Computed values

Calculations on Al$_{2}$C$_{2}$Mo$_{5}$N in R-3m (at 10 GPa) with PBEsol yield an atomic volume of 12.0 Å^3/atom.
Calculations on PuIn2 in Cmmm (+1.5% biaxial strain in the (100) plane) with PBEsol (remark: not the ground state) yield a maximum first-shell bond length around plutonium of 3.382 angstrom and an ε$_{zz}$ (z normal to the (100) plane) of -1.163 %.
Calculations on C$_{12}$H$_{6}$Se$_{6}$ in C2/c (at 6 GPa) with PET-OMat-S+D3(BJ) (machine-learned potential) yield a lowest zone-centre optic mode frequency (negative when imaginary) of 44.45 cm⁻¹.
With PBEsol, we obtain for AlCoU in P-62m (+0.75% biaxial strain in the (0001) plane) an atomic volume of 16.0 Å^3/atom.
With MGGAC, we obtain for O$_{8}$SnV$_{3}$ in P2 (+2.25% biaxial strain in the (100) plane) a total magnetic moment per atom of 0.25 μB/atom.
In the lab, Li2UO4 (Pnma) shows a volume of 11.73 Å³/atom (diffraction). With HSE06, we obtain for Li2UO4 in I4/mmm an atomic volume of 13.8 Å^3/atom.
Calculations on AgSb$_{3}$Sn$_{2}$ in Cm with MACE-MPA-0 (machine-learned potential) yield an E$_{form}$ of 0.07 eV atom⁻¹.
Calculations on GeLa$_{3}$N in Pm-3m with PBEsol yield an E$_{form}$ of -0.97 eV atom⁻¹.
With PBEsol, we obtain for La2Y3LuO9 in P3m1 an E$_{form}$ of -3.52 eV atom⁻¹.
With r²SCAN, we obtain for YAgO2 in P63/mmc an atomic volume of 16.5 Å^3/atom.
With PBEsol, we obtain for Ti2Cu3Ga in Cmmm a longitudinal sound velocity v$_{l}$ (polycrystalline) of 5.114 km/s, an isotropic aggregate V$_{S}$ of 2.348 km/s and a Debye temperature from elastic wave velocities of 329.8 K.
Calculations on As2 Br2 Mo1 W1 in P3m1, trigonal (+1% biaxial strain in the (0001) plane) with PBEsol+DMFT yield a long-time d-shell moment in the paramagnet (maximum over sites) of 0.000 Bohr magnetons and a largest instantaneous d-electron local moment of 1.721 Bohr magnetons.
Calculations on Rb4CdCo3F12 in P1 with r²SCAN yield a largest local spin magnetic moment μ$_{spin}$ of 2.760 Bohr magnetons.
With HSE06+D3(BJ), we obtain for C$_{2}$N$_{2}$Se in Cmce (at 6 GPa) a computed E$_{g}$ of 4.11 eV.
Calculations on T′-La2CuO4 in I4/mmm (+3.6% shear strain between [001] and [110]) with WC yield a computed E$_{g}$ of 0.00 eV.
Calculations on C20H16Br4InS8Se8 in P-1 with r2SCAN+D4 yield a density of states within about 0.4 eV of the Fermi energy of 0.069 states/eV per atom.
When unstrained Fe0.5Ni0.5 (alloy, Fm-3m) is measured, the ordered moment is 2.6 μB (for Fe, neutron diffraction and magnetometry). With LDA (VWN), we obtain for L10 NiFe in P4/mmm (+0.75% uniaxial strain along [110]) a density of states within about 0.2 eV of the Fermi energy of 0.699 states/eV per atom, a mean Fermi speed of 4.227 10⁵ m/s, a spin polarization near the Fermi level of -22.73 % and a largest local spin magnetic moment μ$_{spin}$ of 2.485 Bohr magnetons.
Calculations on Sc2Al2GaN5 in R-3m with PBEsol0 yield a K$_{0}$ of 254 GPa.
Calculations on Hf$_{2}$S$_{10}$SnTi$_{2}$ in C2/m (at 4 GPa) with HSE06+D3(BJ) yield a computed minimum direct energy gap of 1.095 eV.
Calculations on CrI$_{3}$Rb in C2/m (spins ferromagnetic) with r²SCAN yield a largest local spin magnetic moment μ$_{spin}$ of 3.791 Bohr magnetons.
Calculations on O$_{7}$PbTi$_{3}$ in P2$_{1}$/m (-2% uniaxial strain along [100]) with r²SCAN yield a maximum first-shell bond length around oxygen of 2.242 angstrom and a mean ε$_{trans}$ of 0.516 %.
Calculations on hcp Fe in P63/mmc with mBEEF yield a density of states within about 0.2 eV of the Fermi energy of 1.135 states/eV per atom and a mean Fermi speed of 3.751 10⁵ m/s.
When B2Cr (P6/mmm) is measured, the ordered moment is 0.5 μB (for Cr, in a cycloidal order, by neutron scattering, on a very thin sample). Calculations on AlB2-type B$_{2}$Cr with PBEsol yield a density of states within about 0.2 eV of the Fermi energy of 0.861 states/eV per atom, a mean Fermi speed of 2.632 10⁵ m/s, a spin polarization near the Fermi level of 58.00 %, a largest local spin magnetic moment μ$_{spin}$ of 0.645 Bohr magnetons, an E$_{MAE}$ (easy axis > 0) of 0.021 meV atom⁻¹ and a magneto-crystalline anisotropy energy (MAE) per volume (positive values favour an easy axis) of 0.462 MJ/m³.
With HSE06+D3(BJ), we obtain for C$_{18}$H$_{14}$O$_{2}$Se$_{2}$ in P-1 (+1.5% biaxial strain in the (010) plane) a computed minimum direct energy gap of 1.545 eV.